Simulation summary

1. Rb2TeO4 (I4/mmm): SevenNet-l3i5 (machine-learned potential) C44 15.47 GPa, ν_VRH 0.191, longitudinal acoustic velocity (polycrystalline average) 3.972 km/s, speed of sound (shear waves, polycrystal) 2.456 km/s, Debye temperature from elastic constants 311.5 K
2. cubic GaN, +1.2% shear, axes [110] and [001]: r²SCAN mean nearest-neighbour (NN) spacing 1.947 Å, shortest bond length from Ga to its first coordination sphere 1.947 Å, maximum first-shell bond length around gallium 1.956 Å
3. Ga7N3Sb3As (P1, triclinic): HSE average distance d_avg from Sb to the 4 nearest atoms 2.604 Å
4. Mg2CdHgSe4 (magnesium cadmium mercury selenide) (Pm, monoclinic): SevenNet-0 (machine-learned potential) atomic volume 30 Å3/atom
5. NaHSe (I4mm, tetragonal): DFT-LDA effective mass of electrons 0.25 m₀
6. NaAlO2 (sodium aluminum oxide) (P6_3/mmc, hexagonal): DFT-LDA (remark: doubtful) mh* (harmonic average over directions) 1.057 m₀
7. RhAgCu4 (F-43m): PET-MAD-S 1.6 (machine-learned potential) lowest ω_opt(Γ) (< 0 if imaginary) 53.22 1/cm
8. γ-CuBr (F-43m, cubic), under an applied pressure of 2 GPa: AM05 atomic volume 21 Å3/atom; vs measured: CuBr (F-43m) at ambient pressure: volume = 23.03 Å³/atom (diffraction)
9. Ti3O (titanium oxide) (R-3c, rhombohedral): GGA-PBEsol lowest ω_opt(Γ) (< 0 if imaginary) 157.4 1/cm
10. Ti-W compound TiW3 (P4/mmm, tetragonal): MACE-MPA-0 (machine-learned potential) atomic volume 16 Å3/atom
11. CsMg2Cd2Bi3 (P4mm): AK13 effective mass of electrons 0.19 m₀
12. Sn3SiO8 (R-3, rhombohedral): GGA-PBEsol bulk modulus 234 GPa
13. Li-Mg compound LiMg (P-6m2, hexagonal): vdW-DF ρ × λ parallel to the c axis 12.53 10⁻¹⁶ Ω m²
14. Rb2NaRhI2Br4 (C2/m): DFT-LDA computed bandgap 1.3 eV
15. ThTeF2 (Pmmn, orthorhombic), [001] axis strained uniaxially by -2.4%: HSE atomic volume 19 Å3/atom
16. Cs2PdH2 (cesium palladium hydride) (I4/mmm, tetragonal): HSE atomic volume 28 Å3/atom
17. La-Pt-Cu-Zn compound La2PtCuZn4 (Amm2, orthorhombic): GGA-PBEsol bulk resistivity at room temperature 44 uOhm cm
18. InGa2BAs4 (R3m, rhombohedral), (0001) in-plane biaxial strain of -2.4%: GGA-PBEsol lowest ω_opt(Γ) (< 0 if imaginary) 36.85 1/cm
19. AgPt3 (Pmmm): r²SCAN electronic DOS in a window of about ±0.2 eV centered on the Fermi energy 1.178 states/eV per atom, ⟨vF⟩ 3.282 10⁵ m/s, polarization-averaged intraband plasma energy 5.953 eV, product of resistivity and electron mean free path, averaged over directions 6.885 10⁻¹⁶ Ω m²
20. Ni-Au-Sn compound NiAuSn (I4/mmm, tetragonal), [100] axis strained uniaxially by -1.5%: DFT-LDA electronic DOS in a window of about ±0.2 eV centered on the Fermi energy 0.648 states/eV per atom, strain energy 1.240 meV atom⁻¹, uniaxial stress σ (positive in tension) -1.547 GPa
21. MgPt4ZnSb (magnesium platinum zinc antimonide) (P4/mmm, tetragonal): r²SCAN atomic volume 17 Å3/atom
22. Ag-Cu-Al-In compound Ag2Cu2Al5In3 (Fmm2, orthorhombic): GGA-PBEsol atomic volume 19 Å3/atom
23. Ca-Ni-Ga compound CaNiGa6 (P4/mmm, tetragonal): GGA-PBEsol electronic DOS in a window of about ±0.2 eV centered on the Fermi energy 0.285 states/eV per atom, Hill shear modulus 38.00 GPa, Young's modulus E in the Hill approximation 97.94 GPa, C11 129.0 GPa, C12 35.62 GPa, C13 59.25 GPa
24. Ta-Nb compound Ta2Nb7 (C2/m, monoclinic), (100) in-plane biaxial strain of +1%: r²SCAN (remark: without LO-TO splitting) top zone-centre optical mode 195 1/cm
25. Nb-Ir-Pb compound NbIrPb (F-43m, cubic): PET-OMat-S (machine-learned potential) ΔEf -0.1 eV/atom
26. Hf2NbAs (P4/mmm): rVV10 ΔEf -0.4 eV/atom
27. Ir-Pt compound Ir5Pt3 (P4/mmm, tetragonal): r²SCAN length of lattice vector a 2.741 Å, c 15.57 Å, D_calc 21.95 g cm⁻³, mean nearest-neighbour (NN) spacing 2.700 Å, shortest bond length from Ir to its first coordination sphere 2.660 Å, maximum first-shell bond length around iridium 2.795 Å
28. ZrMoN (zirconium molybdenum nitride) (P4/nmm, tetragonal): r2SCAN+SOC ΔEf -1.3 eV/atom
29. Ta-Rh compound TaRh2 (Cmcm, orthorhombic), (010) in-plane biaxial strain of -2.4%: GGA-PBEsol (remark: without LO-TO splitting) top zone-centre optical mode 244 1/cm
30. AgIn2AsS2 (I-4m2, tetragonal): GGA-PBEsol ΔEf -0.3 eV/atom
31. AlB4N5 (I-4m2, tetragonal): SG4 lowest ω_opt(Γ) (< 0 if imaginary) 242.1 1/cm
32. In2AlP2Sb (Cm, monoclinic): GGA-PBEsol atomic volume 26 Å3/atom